crystal	symmetry	case	theory	result	expt.
NaYCl4	P2/m	-	r2SCAN+rVV10	volume 26.7 Å³/atom	-
YNiZn	P63/mmc	-	DFT-r2SCAN	volume 18.3 Å³/atom	-
lead orthostannate	Pbam	-	r2SCAN+rVV10	formation energy -1.58 eV/atom	-
aluminum orthophosphate	Cc	-	DFT-PBE	formation energy -2.63 eV/atom	AlPO4 (phase not stated): formation enthalpy = -1733.8 kJ/mol (single crystal, 298 K)
NiNbO4	I41md	-	DFT-r2SCAN	density 5.63 g/cm³; cohesive energy 5.81 eV/atom	-
Ca2PaSi6	P-3m1	-	DFT-r2SCAN	volume 21.7 Å³/atom	-
Ir3Ge7	Im-3m	-	DFT-r2SCAN	density of Ge p states at the Fermi level 0.040 per eV per atom of any kind	-
TlPdBr3	R-3c	-	r2SCAN+rVV10	density 6.74 g/cm³; energy above competing phases 4 meV/atom; cohesive energy 2.87 eV/atom; states at Fermi level 0.25 per eV per atom	-
Pa2O	I41/amd	-	DFT-r2SCAN	volume 18.4 Å³/atom	-
potassium orthophosphate	Pmn21	-	DFT-PBE	density 2.27 g/cm³; energy above competing phases 44 meV/atom; cohesive energy 4.46 eV/atom	K3PO4 (orthorhombic, Pnma): density = 2.564 g/cm³ (290 K, listed as specific gravity)
ordered PdIn0.5Ga0.5	P21/c	-	DFT-r2SCAN	magnetic moment 0.00 μB/atom	-
FeNpO4	P2/c	-	DFT-r2SCAN	formation energy -2.55 eV/atom	-
Li3CrH6	R-3	-	DFT-r2SCAN	density 1.50 g/cm³; energy above competing phases -49 meV/atom; cohesive energy 2.55 eV/atom	-
MgTiSb2O6	R3	-	DFT-HSE06	computed band gap 3.35 eV	-
Y5Sb3	P63/mcm	-	DFT-PBE	largest atomic moment 0.07 μB; magnetisation 0.02 T; size of the spin polarisation at Fermi level 4 %; lead of parallel spins over the best other order 1 meV per magnetic atom	-
Ni2Mn5O12	P-1	-	DFT-PBE	volume 10.4 Å³/atom	-
Ga2SnSi2Te3	R3m	-	r2SCAN+rVV10	volume 29.1 Å³/atom	-
CsKNaSb	F-43m	element: Na	PBEsol, harmonic	root-mean-square displacement of Na along one axis at 298 K by PBEsol 0.228 Å	-
CaFe4S2	P42/mnm	-	DFT-r2SCAN	density 5.51 g/cm³; energy above competing phases 394 meV/atom; cohesive energy 4.27 eV/atom; states at Fermi level 0.46 per eV per atom	-
SrAu2GeSe4	I222	-	r2SCAN+rVV10	volume 26.4 Å³/atom	-
LaTiNbO6	C2	-	DFT-r2SCAN	volume 12.8 Å³/atom	-
La4Mn	P-3m1	-	DFT-r2SCAN	formation energy 0.11 eV/atom	-
NiZr2S4	Pm	-	DFT-r2SCAN	computed band gap 0.27 eV	-
Zr5Sn3	P63/mcm	-	DFT-PBE	formation energy -0.57 eV/atom	formation enthalpy = -570 kJ/mol
Sr3MnTc2O8	Pmc21	-	r2SCAN+U	magnetic moment 0.00 μB/atom	-
orthorhombic barium cerium oxide	Pnma	-	DFT-r2SCAN	volume 16.3 Å³/atom	volume = 17.11 Å³/atom (diffraction)
BaPtS	Pnma	-	DFT-PBE	formation energy -1.24 eV/atom	-
NaVWO6	P-3	-	DFT-r2SCAN	density 5.24 g/cm³; cohesive energy 5.80 eV/atom	-
CsIn5S8	C2/m	-	DFT-r2SCAN	formation energy -0.90 eV/atom	-
CoPtO3	Fdd2	-	r2SCAN+U	magnetic moment 0.60 μB/atom	-
Ca4Mn3O9	Imm2	-	r2SCAN+U	formation energy -2.62 eV/atom	-
ScFe4P2	P42/mnm	-	DFT-r2SCAN	density 6.00 g/cm³; energy above competing phases 19 meV/atom; cohesive energy 4.82 eV/atom; states at Fermi level 0.62 per eV per atom	-